With r²SCAN+rVV10, we obtain for triclinic TcH3C2O2Cl2 (No. 2) a volume of 13.4 Å³ per atom. Experiment gives it a volume of 13.77 Å³/atom (100 K, diffraction).
With r²SCAN+U+rVV10, we obtain for MoBr3 (P63/mcm) a volume of 29.9 Å³ per atom. Experimentally, MoBr3 (Pmmn) has a volume of 28.53 Å³/atom (diffraction).
With DFT-r2SCAN, we obtain for orthorhombic La2SnO5 (No. 62) a volume of 15.5 Å³ per atom.
With r²SCAN+U+rVV10, we obtain for Sr4Mn3O8Cl2 (I4/mmm) a volume of 13.9 Å³ per atom. In experiments on it, the volume is 14.16 Å³/atom (diffraction).
Calculations on tetragonal BaCa2Ti2H14 (No. 139) with DFT-r2SCAN yield a volume of 9.7 Å³ per atom.
Calculations on orthorhombic CeScS3 (No. 62) with DFT-r2SCAN yield a volume of 22.5 Å³ per atom.
With DFT-r2SCAN, we obtain for Chevrel-phase CuMo3S4 (No. 2) a volume of 17.1 Å³ per atom.
Calculations on orthorhombic La3OsO7 (No. 63) with DFT-r2SCAN yield a volume of 14.6 Å³ per atom.